Ni8GeSi7 (space group Cm), ε_biax = +1.6% in the (001) plane, all other strains zero; PBEsol; density of states within about 0.4 eV of the Fermi level: 0.301 states/eV per atom; mean in-plane stress, positive in tension: 5.699 GPa
Nb4CN3 (space group P3m1), P3m1-ordered, unlike-pair fraction 25%; LDA; formation energy: -1.16 eV/atom
FeNiB (space group Fmmm), ε_biax = -0.5% in the (100) plane; PBEsol; volume: 8.5 Å³/atom
1:2 ordered perovskite barium magnesium niobate, uniaxially strained by -3.6% along [0001], zero transverse strain; r2SCAN+rVV10; hole mass (harmonic mean over directions): 1.328 m_e
IrCo7 (space group P-6m2), +3% biaxial strain in the (0001) plane; PBEsol; net magnetic moment: 1.49 μB/atom
Ba2ZrSnO6 (space group P4/mmm); MACE-MPA-0 (machine-learned potential); bulk modulus: 141 GPa
CsCu2Br3 (space group Cmcm); HSEsol; calculated smallest direct gap: 2.955 eV; vs measured: optical gap = 3.89 eV (powder, photoluminescence excitation peak at room temperature)
LaTiAl2O6 (space group P4/mmm); PBE; formation energy: -2.75 eV/atom
BaMg2Al2 (space group Cm); PET-OMat-S (machine-learned potential); volume: 27.8 Å³/atom
B2 TiRu (space group Pm-3m), ε_biax = +2.4% in the (111) plane; MACE-MPA-0 (machine-learned potential); energy relative to the unstrained cell: 16.39 meV/atom; mean in-plane stress, positive in tension: 7.256 GPa
barium chloride (space group P-62m), uniaxial strain ∥ [0001]: -3%; PBEsol; static dielectric constant: 10.2; vs measured: unstrained BaCl2 (Pnma): static permittivity = 9.81 (298 K)
CrFeBi2 (space group P-3m1); optB88-vdW (remark: doubtful: it includes the strain energy of another functional's geometry); formation energy: 0.43 eV/atom
Ca2SrP2O8 (space group R-3m), uniaxially strained by +3.6% along [0001], zero transverse strain; vdW-DF-cx; hole mass (harmonic mean over directions): 2.069 m_e
CoNiSi4 (space group P4/mmm), ε_biax = -3% in the (001) plane; SevenNet-0 (machine-learned potential); lowest optical phonon at the zone centre (negative if imaginary): 113.0 cm⁻¹
Ir2PtNiSi4 (space group Pm); SevenNet-0 (machine-learned potential); lowest optical phonon at the zone centre (negative if imaginary): 56.92 cm⁻¹
RuCoNi (space group P21/m), ε_biax = +0.5% in the (100) plane; PBEsol; longest distance from Co to its first shell of neighbours: 2.568 Å; strain normal to the (100) plane: -0.338 %
Ag3Cu3Sn2 (space group Pmm2), at 5 gigapascals; MACE-MPA-0 (machine-learned potential); volume: 16.2 Å³/atom
BaSrHf2O6 (space group P4/mmm); PBE; volume: 14.6 Å³/atom
Y2In2AlN5 (space group R-3m), ε_biax = +1% in the (0001) plane; PBEsol; strain normal to the (0001) plane: -0.563 %
HfTiS2Se2, sheet, -1.6% biaxial strain in its plane; r²SCAN; electron affinity: 5.51 eV
As4Se3S3, 2D sheet, uniaxially strained by +4% along a shortest lattice vector, transverse dimensions unchanged; PBE (remark: doubtful); ionization energy: 5.47 eV
ZrTiGe2 (space group Amm2), +1.5% uniaxial strain along [100], other dimensions held; AM05; density of states within about 0.2 eV of the Fermi level: 0.497 states/eV per atom
IGZO (space group R3m), uniaxially strained by -4.5% along [0001], zero transverse strain; PBEsol (remark: doubtful); hole mass (harmonic mean over directions): 1.108 m_e; energy relative to the unstrained cell: 21.03 meV/atom
rock-salt BaSe (space group Fm-3m), at 0.5 GPa; r²SCAN; shear modulus (Hill average): 23.76 GPa; Young's modulus (Hill average): 59.76 GPa; elastic constant C11: 95.01 GPa; elastic constant C12: 14.11 GPa; elastic constant C44: 16.39 GPa
α-bismuth triborate (space group C2), ε_biax = +1.5% in the (100) plane; HSE06; calculated smallest direct gap: 5.543 eV
GeSi7 (space group Amm2), ε_biax = -0.5% in the (100) plane; GFN1-xTB (tight binding) (remark: doubtful: the gap is so narrow that the bands may be inverted); hole mass (harmonic mean over directions): 0.321 m_e
CdZnW2O8 (space group P2), ε_biax = -3% in the (010) plane; PET-OMat-S (machine-learned potential); energy relative to the unstrained cell: 14.96 meV/atom; mean in-plane stress, positive in tension: -6.453 GPa
GaAlAsBi (space group I212121); r²SCAN; elastic Debye temperature: 267.4 K
h-boron nitride, uniaxially strained by +2% along [11-20], zero transverse strain; rev-vdW-DF2; mean electron effective mass: 0.53 m_e
GeSi11 (space group P-4m2), ε_biax = +1.2% in the (001) plane; r²SCAN; calculated smallest direct gap: 0.644 eV
ZrGeO4 (space group P21); LDA; calculated smallest direct gap: 3.429 eV
Al4PSb2As (space group Pm); HSE06; calculated band gap: 1.20 eV